Calculated properties

With r²SCAN, we obtain for Cs$_2$HNiO$_5$P [#11] a ρ of 3.74 g/cm³ and an atomization energy per atom of 4.51 eV per atom.
With r2SCAN+rVV10, we obtain for I$_4$LiLu [#13] a ρ of 5.35 g/cm³, an energy relative to the most stable decomposition products of 35 meV atom⁻¹ and an atomization energy per atom of 3.45 eV per atom.
Calculations on Sr2PtH5 [Cmmm] with HSE06 yield a calculated bandgap energy of 1.17 eV.
With r²SCAN, we obtain for TiNiCuIn [F-43m] a calculated bandgap energy of 0.00 eV.
Calculations on Ge$_6$Lu$_4$Ru$_7$ [#229] with r²SCAN yield a volume of 16.4 Å³/atom. As measured, it has a volume of 16.45 Å³/atom (diffraction).
With r²SCAN, we obtain for H$_3$IrTi$_3$ [#223] a formation enthalpy of -0.54 eV per atom.
Calculations on CeCuFSb [#129] with r²SCAN yield a formation enthalpy of -1.89 eV per atom.
Calculations on B$_3$CoMo [#63] with r²SCAN yield a magnetic moment of 0.00 μB per atom.
With r²SCAN, we obtain for As$_2$BrLa$_3$O$_7$ [#136] a ρ of 5.25 g/cm³, an energy relative to the most stable decomposition products of -17 meV atom⁻¹ and an atomization energy per atom of 5.81 eV per atom.
Calculations on PbLuO2F [Pnma] (compare: mixture) with PBEsol yield a band gap calculated with the PBEsol functional of 2.73 eV.
With r2SCAN+rVV10 fit to orders, Monte Carlo, we obtain for CrCs$_2$I$_4$ [#123] a Néel temperature from energy mapping of 13 K.
Calculations on CsCl-type LaTe with PBE yield a magnetic moment of 0.24 μB per atom.